Calculated properties

C$_8$H$_{10}$ [Pbca, #61] (biaxial ε$_∥$ = -3%, (100) plane) was studied in HSEsol, where its theoretical band gap equals 6.89 eV.
Within AM05, Cr2AgSe4 [Fd-3m] (spins parallel) is found to have a theoretical band gap of 0.00 eV.
SnGe$_4$C [Cm, #8] (ε_[001] = -0.5%, uniaxial) was studied in hybrid DFT (HSE06), where its theoretical band gap equals 0.00 eV.
Within hybrid DFT (HSE06), LuGa2Al4P7 [Imm2] (at 2 GPa) is found to have a theoretical band gap of 1.72 eV.
CaMgO$_4$ [P2$_1$/c, #14] (P$\bar{1}$-type order, 67% pairs of dissimilar atoms) was studied in N12-SX, where its theoretical band gap equals 6.10 eV.
Within AK13, RbCaSbI6 [P312] is found to have a theoretical band gap of 3.09 eV.
Mg$_3$Pd$_4$Ga$_2$ [P$\bar{3}$m1, #164] (biaxial ε$_∥$ = -1.2%, (0001) plane) was studied in DFT (r2SCAN), where its theoretical band gap equals 0.00 eV.
V$_2$Ga$_3$ [P$\bar{1}$, #2] was studied in PBEsol+DMFT, where its theoretical band gap equals 0.00 eV.
Within hybrid DFT (HSE06), RaPb$_2$P$_2$ [P$\bar{3}$m1, #164] is found to have a theoretical band gap of 0.50 eV.
V6NO [R-3] (on the lattice of Ti6NO) was studied in hybrid DFT (HSE06), where its theoretical band gap equals 0.00 eV.
LiRuS$_3$ [R$\bar{3}$, #148] was studied in WC, where its theoretical band gap equals 0.00 eV.
silver cyanide (AgCN) [R3m, #160] (biaxial ε$_∥$ = +0.5%, (11$\bar{2}$0) plane) was studied in TPSSh, where its theoretical band gap equals 4.28 eV.
Within DFT (PBEsol), ScPt$_2$Ga [P4/mmm, #123] is found to have a theoretical band gap of 0.00 eV.
In the lab, unstrained AgInSe2 (I-42d) shows a band gap of 1.2 eV (powder, optical band gap). Within DFT-LDA, silver indium selenide (AgInSe$_2$) [R$\bar{3}$m, #166] (+1.2% shear deformation between [0001] and [11$\bar{2}$0]) is found to have a theoretical band gap of 0.00 eV.
Within SCAN+rVV10, Rb$_2$NaSmCl$_6$ [Fm$\bar{3}$m, #225] (in the Cs$_2$NaSmCl$_6$ lattice) is found to have a theoretical band gap of 0.00 eV.
Within evGW0@r2SCAN, TiSeHBr [R3m, #160] (in the HfSeHBr lattice) is found to have a theoretical band gap of 2.17 eV.
Ag$_2$ScAlO$_4$ [P2/m, #10] was studied in optB86b-vdW, where its theoretical band gap equals 1.74 eV.
As measured, PbS (NaCl type, Fm-3m) has a band gap of 0.42 eV. PbS [Pm-3m] was studied in DFT (r2SCAN), where its theoretical band gap equals 0.00 eV.
RuCoAg$_2$Al$_6$ [P3m1, #156] (-3.6% (10$\bar{1}$0) biaxial strain, out-of-plane dimension fixed) was studied in DFT-LDA, where its theoretical band gap equals 0.00 eV.
AuInGeSe2S2 [C2] (+1.6% uniaxial strain along [100], other dimensions held) was studied in DFT (PBEsol), where its theoretical band gap equals 0.66 eV.
Within hybrid DFT (HSE06), TiSnPtS$_6$ [P3m1, #156] (in the NbSnPtS$_6$ lattice) is found to have a theoretical band gap of 1.05 eV.
Within DFT (PBEsol), W$_2$VCo$_2$Si$_4$ [P3m1, #156] is found to have a theoretical band gap of 0.00 eV.
BaAg$_2$SiSe$_2$Te$_2$ [Fmm2, #42] (ε_[001] = +2%, uniaxial) was studied in PBEsol0, where its theoretical band gap equals 1.92 eV.
Within HSE03, ErFeGa5 [P4/mmm] is found to have a theoretical band gap of 0.00 eV.
FeWSe$_4$ [P2/c, #13] was studied in DFT (r2SCAN), where its theoretical band gap equals 0.00 eV.
Within MS1, TaW$_2$Mo$_5$ [P4/mmm, #123] is found to have a theoretical band gap of 0.00 eV.
Within TPSSh, PbMnZnF$_6$ [P312, #149] is found to have a theoretical band gap of 3.52 eV.
ZrTaSi [P$\bar{6}$2m, #189] was studied in hybrid DFT (HSE06), where its theoretical band gap equals 0.00 eV.
Mg2Ti2Ir2InAl [P-4m2] (+1% biaxial strain in the (001) plane, other dimensions held) was studied in LAK, where its theoretical band gap equals 0.98 eV.
Ba$_2$MnNbO$_6$ [Fm$\bar{3}$m, #225] (non-spin-polarized) was studied in hybrid DFT (HSE06), where its theoretical band gap equals 0.00 eV.
Within HSEsol, Al$_5$SiS$_4$ [I4/m, #87] is found to have a theoretical band gap of 0.00 eV.
CuTi$_4$Al$_5$ [P4/mmm, #123] (+2.25% shear deformation between [001] and [110]) was studied in hybrid DFT (HSE06), where its theoretical band gap equals 0.00 eV.